Simulation summary

formula	space group	case	functional	remark	mean atomic volume [Å³ per atom]	lab value
SnSi4C2Ge3	Cm	-2% uniaxial strain along [001]	GFN1-xTB (tight binding)	-	17.5	-
MgCdPI	P3m1	-	PBE+D3(BJ)	-	30.5	-
Ti	Im-3m	external pressure of 20 GPa	EAM (force field)	-	15.2	Ti (Im-3m) at ambient pressure: volume = 17.68 Å³/atom (298 K, diffraction)
ZrSi2-type HfSi2	-	-	GGA-PBEsol	-	15.9	volume = 16.23 Å³/atom (diffraction)
Fe2Co4PbSi	R-3m	-	MACE-MPA-0 (machine-learned potential)	-	12.7	-
TaWS4	P-6m2	under biaxial strain of -2% in the (0001) plane	PBE+D3(BJ)	-	17.5	-
NiSi	Pmmn	under uniaxial strain of -2.4% in the [010] direction	MACE-MPA-0 (machine-learned potential)	doubtful: it relaxed to a cell whose proportions differ from the given one's by over 8%	11.5	unstrained NiSi (Pnma): volume = 12.15 Å³/atom (diffraction)
CdGa2Se4	P1	-	PET-OMat-S (machine-learned potential)	-	26.8	CdGa2Se4 (I-4): volume = 25.28 Å³/atom (diffraction)
elpasolite Cs2NaYF6	Fm-3m	-	GGA-PBE	-	19.4	-
TeSe3	Fmmm	-	r2SCAN meta-GGA	-	25.2	-
Al2Se3	P6_1	-	GGA-PBEsol	-	24.2	Al2Se3 (Cc): volume = 24.63 Å³/atom (diffraction)
Ti3Co3Si2Ge	P-6	under biaxial strain of +2% in the (0001) plane	GGA-PBE	-	13.4	-
LuAuGe	P63mc	-	GGA-PBEsol	-	19.5	volume = 19.68 Å³/atom (diffraction)
Ba2ZrTiO6	P4/mmm	-	PET-OMat-S+D3(BJ) (machine-learned potential)	-	13.9	-
Hf2V2CN3	C2/m	-	MACE-MPA-0 (machine-learned potential)	-	10.6	-
TiNi4As2	P4_2/mnm	under uniaxial strain of +3% in the [110] direction	GGA-PBE	-	13.2	-